Simulation summary

When ordered Mg$_{0.25}$Hg$_{0.75}$S (space group P$\bar{4}$3m, cubic) is calculated with r2SCAN meta-GGA, the κ$_{ph}$,a (300 K, r2SCAN BTE) is 0.63 W/m-K, the b-axis lattice thermal conductivity at 300 K from the Boltzmann transport equation with r2SCAN is 0.63 W/m-K, the κ$_L$ along c at 300 K (r2SCAN-BTE) is 0.63 W/m-K, the phonon MFP at 50% of cumulative κ$_L$ at 300 K from the Boltzmann transport equation with r2SCAN is 14.7 nm, the direction-averaged phonon thermal conductivity of the isotopically pure crystal at 300 K from the Boltzmann transport equation with r2SCAN is 0.64 W/m-K and the 4-phonon to total scattering rate ratio for heat-carrying modes (phonon BTE, r2SCAN, 300 K) is 47.7 %. When Zn3Mn9O16 (space group P-4m2) is calculated with HSE06 hybrid DFT, the computed direct band gap is 2.78 eV. When ilmenite-type MnSnO$_3$ is calculated with r2SCAN+U, the phonon mean free path at 50% cumulative lattice thermal conductivity at 300 K (BTE, r2SCAN+U) is 60.2 nm and the r2SCAN+U BTE 4ph share of heat-carrying phonon scattering at T = 300 K is 7.0 %. We ran r2SCAN meta-GGA on Lu$_6$RhBi$_2$ (space group P$\bar{6}$2m, hexagonal) and found that its volume per atom is 26 Å³/atom. We ran an independent-particle absorption spectrum (r2SCAN, shifted to HSE06's gap) on Nd$_6$NpO$_{12}$ (space group R$\bar{3}$, rhombohedral) and found that its ν$_d$ is 31.5, its IPA birefringence Δn(0) in the static limit is 0.046, its polarization anisotropy of the absorption onset is 0.06 eV, its static refractive index in the independent-particle approximation is 2.01, its IPA optical dielectric constant is 4.05 and its theoretical maximum solar cell efficiency for a film 100 nm thick is 0.0 %. When Sr$_2$Nb$_2$O$_7$ (space group Cmc2$_1$, orthorhombic) is calculated with r2SCANh, the computed band gap is 4.0 eV. In experiments on it, the band gap is 4.1 eV ((110) layered perovskite). We ran r2SCAN meta-GGA on Zn$_2$SiO$_4$ (space group Pnma, orthorhombic) and found that its volume per atom is 11 Å³/atom. As measured, Zn2SiO4 (R-3) has a volume of 12.42 Å³/atom (diffraction). We ran r2SCAN meta-GGA on Hf$_4$Al$_3$ (space group P6/mmm, hexagonal) (elements: metals) and found that its formation energy E$_f$ of the most favorable swap defect between two different elements is 2.72 eV. We ran the bands' velocities (r2SCAN, with PBEsol's spin-orbit correction) on Ta$_3$Cu (space group P4/mmm, tetragonal) (spin-orbit: if heavy) and found that its unscreened free-carrier plasma energy (r2SCAN meta-GGA, any SOC correction included) is 4.54 eV. When AuScO2 (space group P63/mmc) is calculated with an optimally tuned hybrid (PBE-based), the tuned short-range Hartree–Fock exchange fraction is 31.8 % and the spatial spread of the Wannier orbital on which the hybrid functional is tuned is 1.33 Å². We ran r2SCAN+U on Mn2V3O8 (space group P31c) (remark: the magnetic order is undecided) and found that its maximum local magnetic moment is 4.10 μB, its saturation magnetization is 1.05 T and its magnetic energy difference ΔE = E$_{other}$ − E$_{FM}$ (lowest-energy other order) is 0.0 meV per magnetic atom. We ran r2SCAN+rVV10 on Ag$_4$SnSe$_4$ (space group Cmcm, orthorhombic) and found that its E$_{form}$ is -0.2 eV atom⁻¹. We ran anisotropic Eliashberg theory in r2SCAN on Zr4C3O (space group Cmmm) and found that its T$_c$ (anisotropic Eliashberg, r2SCAN, any SOC correction included) is 0.7 K. When MgCrO$_4$ (space group C2/m, monoclinic) is calculated with HSE06 hybrid DFT, the ε$_s$ is 8. When GeAs$_4$Te$_7$ (space group P$\bar{3}$m1, trigonal) is calculated with vdW-DF-cx, the magnetic moment is 0.0 Bohr magnetons per atom. When Li$_7$W$_5$O$_{16}$ (space group P1, triclinic) is calculated with derived from Berry phases for the Born charges (r2SCAN+U), the largest principal Born effective charge of W is 7.45 e. We ran r2SCAN+U on Ni$_3$TeO$_6$ (space group R3, rhombohedral) and found that its maximum local magnetic moment is 1.70 μB, its saturation magnetization is 0.00 T and its magnetic energy difference ΔE = E$_{other}$ − E$_{FM}$ (lowest-energy other order) is -11 meV per magnetic atom. In experiments on Ni3TeO6 (R3), the ordered moment is 2.03 μB (for Ni, neutron powder diffraction). We ran Meep, on r2SCAN on BiSc$_2$O$_2$ (space group I4/mmm, tetragonal) and found that its extinction ratio of the wire grid at 365 nm is 23.3 dB and its TM transmittance of the wire-grid polarizer at 365 nm is 67 %. We ran r2SCAN meta-GGA on V3P (space group P42/n) and found that its magnetic moment is 0.0 Bohr magnetons per atom. We ran r2SCAN meta-GGA on VNiP(100) surface (space group Pnma, orthorhombic) and found that its γ$_{surf}$ is 2.2 J m-2. We ran Meep, on PBEsol on HfTa$_2$N (space group P4/nmm, tetragonal) (gap: HSE06, wavelength: 365, period: 100, width: 30, height: 150) and found that its extinction ratio of the wire grid at 365 nm is 23.0 dB and its TM transmittance of the wire-grid polarizer at 365 nm is 65 %. When the (301) surface of Co8Ge (space group I4/mmm) is calculated with r2SCAN meta-GGA, the γ$_{surf}$ is 2.0 J m-2. When TbCrTeO6 (space group P-31c) (gap: HSE06, wavelength: 193, thickness: 500) is calculated with r2SCAN+U with independent particles and HSE06's gap, the abs. coeff. (193 nm) is 17.69 per μm, the theoretical maximum solar cell efficiency for a film 500 nm thick is 0.0 %, the IPA optical dielectric constant is 3.75 and the ν$_d$ is 40.2. When AlAsO$_3$ (space group Pnma, orthorhombic) is calculated with HSE06 hybrid DFT, the computed band gap is 4.8 eV.